Simulation summary

[DFT-r2SCAN] roquesite (copper indium sulfide): energy of formation = -0.6 eV per atom [measured: formation enthalpy -222 kJ/mol (give or take 0.034, from 902 to 1,110 K, by Knudsen-cell mass spectrometry)]
[DFT-r2SCAN] Li₅VO₄F (Cm, no. 8): energy of formation = -2.5 eV per atom
[r2SCAN+rVV10] Ta₈TeBr (Amm2, no. 38): energy of formation = -0.1 eV per atom
[rev-vdW-DF2] gold(I) chloride (AuCl) (Cmcm, no. 63): energy of formation = -0.2 eV per atom [measured: AuCl (I41/amd): formation enthalpy -35 kJ/mol (298 K, thermochemical tables)]
[r2SCAN+rVV10] CsPaS₃ (Pm3̄m, no. 221): energy of formation = -1.8 eV per atom
[r2SCAN+rVV10] AgInCr₂Te₄ (I4̄2m, no. 121): energy of formation = -0.2 eV per atom
[DFT-r2SCAN] LiTcO4 (P2/c), no spin: energy of formation = -1.7 eV per atom
[r2SCAN+rVV10] MgAl2Te4 (P-42m): energy of formation = -0.7 eV per atom
[DFT-PBE] Ba₃Hf₄O₁₁ (Cmmm, no. 65): energy of formation = -3.3 eV per atom
[r2SCAN+D4] selenium dibromide (SeBr₂) (Pnn2, no. 34): energy of formation = 0.0 eV per atom
[DFT-r2SCAN] La4Y2OsCd2 (Immm): energy of formation = -0.2 eV per atom
[DFT-PBE] K₂HgSn (Cmcm, no. 63): energy of formation = -0.3 eV per atom
[DFT-HSE06] KBa₃MgSb₃ (Pm, no. 6): energy of formation = -1.0 eV per atom
[r2SCAN+D4] Nb4Te4I3Cl9 (P1): energy of formation = -1.1 eV per atom
[r2SCAN+rVV10] CeOs4P12 (Im-3): energy of formation = -0.7 eV per atom
[r2SCAN+U] Cs₂Mn₃F₁₂ (Cm, no. 8): energy of formation = -2.8 eV per atom
[DFT-HSE06] silver aluminum sulfide (AgAlS₂) (P4̄m2, no. 115): energy of formation = -0.9 eV per atom
[DFT-PBEsol] K₂PH₂ (Imm2, no. 44): energy of formation = -0.3 eV per atom
[r2SCAN+D4] SbI₃Br₂Cl₆ (P1̄, no. 2): energy of formation = -0.5 eV per atom
[DFT-PBE] La₄MgZn₅ (P4/m, no. 83): energy of formation = -0.3 eV per atom
[DFT-PBE] V₂O(PO₄) (Fddd, no. 70): energy of formation = -2.2 eV per atom
[DFT-PBE] Y₂IrCd (Fm3̄m, no. 225): energy of formation = -0.6 eV per atom
[DFT-PBE] LiFePt₂ (P4/mmm, no. 123): energy of formation = -0.4 eV per atom
[DFT-r2SCAN] EuTh₂As₂ (R3̄m, no. 166): energy of formation = -1.1 eV per atom
[DFT-r2SCAN] LiGeBO4 (I-4): energy of formation = -2.2 eV per atom
[DFT-r2SCAN] Na2Ta4W5H11 (P2/m): energy of formation = -0.2 eV per atom
[DFT-r2SCAN] WCoSi (Pnma, no. 62), no spin: energy of formation = -0.3 eV per atom
[r2SCAN+rVV10] UO3 (Cmcm): energy of formation = -3.2 eV per atom [measured: UO3 (orthorhombic): formation enthalpy -1223.8 kJ/mol, or -3.171 eV/atom (298 K)]
[DFT-r2SCAN] PdBi (P63/mmc): energy of formation = -0.2 eV per atom
[DFT-r2SCAN] NaLi₂N₃ (Pmmm, no. 47): energy of formation = -0.3 eV per atom
[r2SCAN+U+rVV10] CoMoI₆ (P1, no. 1): energy of formation = -0.3 eV per atom
[DFT-r2SCAN] LuCuMg₃S₅ (Cmcm, no. 63): energy of formation = -1.6 eV per atom